At the PET-OMAD-S (machine-learned potential) level, geikielite (magnesium titanate) (-1% biaxial strain in the (0001) plane) shows an energy relative to the unstrained structure of 2.563 meV/atom and an average in-plane stress (σ_xx + σ_yy)/2 (tensile > 0) of -4.041 GPa. At the DFT (PBEsol) level, cubic Co₃TlN (space group Pm3̄m, No. 221) (no spin) shows a density of states N(E) averaged over approximately E_F ± 0.4 eV of 1.245 states/eV per atom and a ΔE vs. the FM-initialized calculation of 47.53 meV per Co atom. At the PBE+D3(BJ) level, trigonal WMoSe₃Te (space group P3m1, No. 156) (-3.6% biaxial strain in the (0001) plane) (remark: doubtful) shows a harmonic mean of the directional hole effective masses of 3.240 m₀. At the SevenNet-l3i5 (machine-learned potential) level, Co2PtPd (space group P4mm) shows a Hill-averaged shear modulus G_H of 76.50 GPa, a VRH-averaged elastic modulus E of 200.5 GPa, an elastic constant C11 of 319.8 GPa, an elastic constant C12 of 66.76 GPa, an elastic constant C13 of 137.5 GPa and an elastic constant C33 of 261.3 GPa. At the DFT (r2SCAN) level, LiBiTi2O6 (space group R3) (+2% biaxial strain in the (0001) plane) shows an average volume per atom of 11.8 Å³ per atom. At the DFT (LDA) level, tetragonal Li₂PdH₄ (space group I4/mmm, No. 139) shows a ΔE_f of -0.43 eV per atom. According to DFT (LDA), hexagonal Sc₂GaP₃ (space group P6̄m2, No. 187) has a length of lattice vector a of 3.645 angstrom, a c-axis length of 9.114 angstrom, a density of 4.000 g/cm3 and a mean distance to the closest neighbouring atom of 2.584 angstrom. According to SevenNet-0 (machine-learned potential), Cu4GeSiO8 (space group I-4) (remark: doubtful: it relaxed to a cell whose proportions differ from the given one's by over 8%) has a ΔE_f of -1.18 eV per atom. According to GLLB-SC, orthorhombic PbCd₂SSe₂ (space group Imm2, No. 44) has an electron effective mass of 0.42 m₀. At the DFT (LDA) level, Cd7ZnS8 (space group P3m1) shows an electron effective mass of 0.11 m₀. According to MACE-MPA-0 (machine-learned potential), HfTiZr2Se8 (space group I-42m) has a ΔE_f of -1.01 eV per atom. In the lab, unstrained Si (Fd-3m) shows a volume of 20.02 Å³/atom (298 K, diffraction). According to GFN1-xTB (tight binding), monoclinic Si (silicon) (space group C2/m, No. 12) (+1.6% biaxial strain in the (001) plane) has an average volume per atom of 23.3 Å³ per atom. At the r2SCAN+rVV10 level, hexagonal MoReS₄ (space group P6̄m2, No. 187) (at 2 GPa) shows a density of states N(E) averaged over approximately E_F ± 0.2 eV of 0.500 states/eV per atom. At the DFT (PBEsol) level, trigonal Ca₂AsCl (space group P3m1, No. 156) (+3% biaxial strain in the (0001) plane) shows a static ε_r of 10.5. At the HSE06@PBE level, trigonal LaY₂LuO₆ (space group P3m1, No. 156) shows a theoretical band gap of 5.94 eV. At the PBE+U level, monoclinic CoZn₂Ta₂O₈ (space group C2/c, No. 15) shows an average volume per atom of 11.6 Å³ per atom.